Computed values

Calculations on Ce1 Na1 S2 in No. 166 with r²SCAN (remark: the magnetic order is undecided) yield a net magnetic moment of 0.25 μB per atom.
Calculations on Ca4 N2 S1 in No. 62 with r²SCAN yield a net magnetic moment of 0.00 μB per atom.
With r²SCAN, we obtain for CsDySe2 in R-3m (remark: 4f moments left out) a net magnetic moment of 0.00 μB per atom.
With r2SCANh, we obtain for Mo1 O40 S7 Sn8 in No. 5 a net magnetic moment of 0.00 μB per atom.
Calculations on Ag1 Ga1 Se1 Te1 in No. 9 with r²SCAN yield a net magnetic moment of 0.00 μB per atom.
With r²SCAN, we obtain for Hf2 N3 Sc1 in No. 194 a net magnetic moment of 0.00 μB per atom.
With r²SCAN, we obtain for CeAgCd in P63/mmc a net magnetic moment of 0.00 μB per atom.
With r2SCAN+rVV10, we obtain for neptunyl difluoride in No. 166 (remark: the magnetic order is undecided) a net magnetic moment of 0.00 μB per atom.
Calculations on Ag1 Ca3 O32 P8 V4 in No. 12 with r2SCAN+U (remark: the magnetic order is undecided) yield a net magnetic moment of 0.00 μB per atom.
Calculations on wolframite-type nickel(II) molybdate with HSE06 yield a net magnetic moment of 0.00 μB per atom.
Calculations on Ba1 La1 O1 in No. 129 with PBEsol yield a net magnetic moment of 0.00 μB per atom.
Experimentally, Al1 B2 Fe2 (Cmmm) has a saturation moment per atom of 0.5 μB (orthorhombic AlFe2B2 type, powder, SQUID magnetometry). Calculations on Al1 B2 Fe2 in No. 65 with r²SCAN yield a net magnetic moment of 0.60 μB per atom.
With r²SCAN, we obtain for As2 Ho2 Ni1 in No. 194 (remark: 4f moments left out) a net magnetic moment of 0.00 μB per atom.
With r²SCAN, we obtain for Bi10 Mo3 O24 in No. 5 a net magnetic moment of 0.00 μB per atom.
Calculations on Ag1 Co1 S2 in No. 122 with r²SCAN yield a net magnetic moment of 0.00 μB per atom.
Calculations on B1 Pt2 Sc1 in No. 180 with r²SCAN yield a net magnetic moment of 0.00 μB per atom.
Calculations on Ge1 Ni2 Zn3 in No. 227 with r2SCAN+rVV10 yield a net magnetic moment of 0.00 μB per atom.
Calculations on Be1 Cu2 Sn1 Te4 in No. 82 with HSEsol yield a net magnetic moment of 0.00 μB per atom.
With HSE06+D3, we obtain for Ge2 Se1 Te1 in No. 166 a net magnetic moment of 0.00 μB per atom.
Calculations on β-mercury(II) sulfide with r2SCAN+rVV10 yield a net magnetic moment of 0.00 μB per atom.
With r²SCAN, we obtain for C3 N1 Ti8 in No. 186 a net magnetic moment of 0.00 μB per atom.
With r2SCAN+rVV10, we obtain for Cu1 Lu1 Te2 in No. 156 a net magnetic moment of 0.00 μB per atom.
With r²SCAN, we obtain for Ca3Ni4Ge4N3 in I4/mmm a net magnetic moment of 0.00 μB per atom.
With r2SCAN+U, we obtain for F7 Mn1 Tl1 Zr1 in No. 63 (remark: the magnetic order is undecided) a net magnetic moment of 0.00 μB per atom.